DFT results

| formula | space group | case | experiment | functional | remark | result |
|---|---|---|---|---|---|---|
| Co2Hf2SbSn | P-4m2 | - | - | r²SCAN | - | ρ_calc 10.68 g/cm3; energy above the convex hull of competing phases 36 meV/atom; cohesive energy Ec 5.17 eV/atom; DOS at EF 1.04 per eV per atom |
| HgO2Zn | I-42d | - | - | r²SCAN+rVV10 | - | computed band-gap energy 0.00 eV |
| PdTe | R3m | spin-orbit: if heavy | - | the Boltzmann equation for a metal (r²SCAN, scaled by Ziman's formula, with PBEsol's spin-orbit correction) | - | r2SCAN Ziman electron-phonon resistivity at 77 K, SOC-corrected where applicable 6.93 μΩ·cm |
| BiSbTh | I4/mmm | - | - | r²SCAN+rVV10 | - | K0 76 GPa |
| F18P6W | R-3 | - | - | r²SCAN+rVV10 | - | elastic shear modulus 7 GPa; Young modulus 17 GPa |
| Ta4PtP | P4/mcc | - | - | HSE | - | computed band-gap energy 0.00 eV |
| KNaO6Ta2 | Fm-3m | - | - | r²SCAN | - | cell volume per atom 12.5 Å^3/atom |
| O4Pt2Zr(112) surface | I41/a | - | - | r²SCAN | - | surface energy σ 1.11 J/m2 |
| Cu6GeZn6 | I4/mmm | - | - | r²SCAN | - | ρ_calc 8.42 g/cm3; energy above the convex hull of competing phases 67 meV/atom; cohesive energy Ec 2.81 eV/atom; DOS at EF 0.24 per eV per atom |
| NO3Sc4 | R-3m | - | - | r²SCAN | - | total magnetic moment per atom 0.00 μB/atom |
| InNb5SbTa | Cmmm | - | - | r²SCAN | - | total magnetic moment per atom 0.00 μB/atom |
| Al14Ga4LiMgSc2Zn2 | P4mm | - | - | r²SCAN | - | ρ_calc 3.83 g/cm3; energy above the convex hull of competing phases 62 meV/atom; cohesive energy Ec 3.33 eV/atom; DOS at EF 0.35 per eV per atom |
| CsInSi7Te12 | P1 | - | - | HSE | - | computed minimum direct band gap 2.55 eV; computed fundamental gap including spin–orbit effects 2.37 eV; ρ_calc 3.28 g/cm3; energy above the convex hull of competing phases 33 meV/atom |
| Ba2C3 | I-43d | - | - | r²SCAN | - | cell volume per atom 21.8 Å^3/atom |
| Bi4PtTe3 | R3m | - | - | r²SCAN+rVV10 | - | cell volume per atom 31.1 Å^3/atom |
| Ru2S3Se | P21 | - | - | r²SCAN | - | formation energy -0.64 eV/atom |
| AlCuTe4Zn2 | I-4 | - | - | a fit to the RPA's screening (on r²SCAN's bands) | - | range-separation parameter μ 1.18 Å⁻¹ |
| CuSbSeTe | Pnma | - | - | HSE06+D3 | - | cell volume per atom 24.8 Å^3/atom |
| La4Si3 | I-43d | - | - | HSE | - | computed band-gap energy 0.00 eV |
| NbV2 | Fd-3m | - | - | r²SCAN+rVV10 | - | cell volume per atom 15.0 Å^3/atom |
| BeSSe7V4 | R3m | temperature: 300 | - | Boltzmann equation in r²SCAN | - | mean relative phonon linewidth at room temperature (BTE, r2SCAN) 0.96 %; off-diagonal fraction κOD/κL at room temperature (BTE, r2SCAN) 1.09 % |
| Li3W2O7 | Cmc21 | (100) surface | - | r²SCAN+rVV10 | - | work function Φ 3.22 eV |
| sulvanite-type copper vanadium telluride | - | temperature: 300 | - | r²SCAN+rVV10 | - | maximum directional lattice thermal conductivity at room temperature from the Boltzmann transport equation with r2SCAN 6.90 W/m-K; lattice contribution to the thermal conductivity at room temperature (directional average, single isotope per element, r2SCAN + BTE) 7.04 W/m-K; relative weight of four-phonon processes in the scattering of heat-conducting phonons at room temperature (r2SCAN Boltzmann transport) 12.0 %; phonon mean free path at which the normalized cumulative κL reaches 0.5 (BTE with r2SCAN, T = 300 K) 108.4 nm; lattice contribution to the thermal conductivity along a at room temperature (Boltzmann transport, r2SCAN functional) 6.90 W/m-K; BTE-calculated b-direction phonon thermal conductivity κph at room temperature in r2SCAN 6.90 W/m-K |
| B4CrNd(130) surface | Cmmm | - | - | r²SCAN | - | work function Φ 4.03 eV |
| aluminum diboride | R-3m | - | - | r²SCAN | - | transport spin polarization (negative if minority spins dominate) 0.00 %; ωp,min over all directions 7.48 eV; maximum plasma frequency over all directions 8.36 eV; resistivity scaling figure of merit ρ0 × λ 8.8 10⁻¹⁶ Ω m²; ρλ along the best axis 7.9 10⁻¹⁶ Ω m²; ρλ along the worst axis 9.3 10⁻¹⁶ Ω m² |
| GaPS2Se2 | C2 | - | - | DD-r²SCANH with spin-orbit coupling | - | computed band-gap energy 3.03 eV |
| As2CoZr2 | P63/mmc | - | - | GGA-PBEsol | the magnetic order is undecided | total magnetic moment per atom 0.11 μB/atom |
| SrCr2O4 | Pnma | - | - | r²SCAN | - | K0 183 GPa |
| AlCaLiMgS4 | Pc | - | - | GGA-PBEsol | - | K0 36 GPa |
| sulvanite-type copper tantalum sulfide | P-43m | - | band gap = 2.83 eV (powder, optical spectroscopy) | HSE | - | computed minimum direct band gap 3.44 eV; computed fundamental gap including spin–orbit effects 2.89 eV |
| AlSb2Ta5(110) surface | I4/mcm | - | - | GGA-PBEsol | - | surface energy σ 1.87 J/m2 |
| Cs2SiTe3 | C2/m | (11-1) surface | - | r²SCAN+rVV10 | - | surface energy σ 0.17 J/m2 |